DFT results

Zn5Ir4 [I4/mmm] by DFT (PBEsol) => mean atomic volume 13.8 Å3/atom
wurtz-stannite Cu2MgSiS4, (001)-plane biaxial strain: +1% by SevenNet-l3i5 (machine-learned potential) => mean atomic volume 19.2 Å3/atom; vs measured: unstrained Cu2MgSiS4 (Pmn21): volume 18.83 Å³/atom (293 K, diffraction)
Sn3MgO4 [P4mm], under 2 GPa by MACE-MPA-0+D3(BJ) (machine-learned potential) => mean atomic volume 16.4 Å3/atom
LaGaAsBi [C222_1], under 1.5 GPa by DFT (PBEsol) => mean atomic volume 25.2 Å3/atom
ZrNbSi2Bi2 [P4mm], uniaxially strained by -1.2% along [001] by DFT (PBEsol) => mean atomic volume 19.9 Å3/atom
FeSi5 [I4/mcm] by r2SCAN meta-GGA => mean atomic volume 12.9 Å3/atom
Ca2LiGe3Al4 [P-4m2] by MACE-MPA-0 (machine-learned potential) => mean atomic volume 20.2 Å3/atom
Pb2BaTe3 [P-3m1] by HSE06 hybrid DFT => mean atomic volume 37.5 Å3/atom
TiMn2Ga5 [I4/mmm] by DFT (PBEsol) => mean atomic volume 13.9 Å3/atom
AuCu2Ba4 [P-1], C2/m configuration by r2SCAN meta-GGA => mean atomic volume 39.0 Å3/atom
InSc2YC [P4/mmm] by HSE06 hybrid DFT => mean atomic volume 20.4 Å3/atom
Cd4Hg2S3Se3 [P3m1], (0001)-plane biaxial strain: +0.8% by DFT (PBEsol) => mean atomic volume 27.0 Å3/atom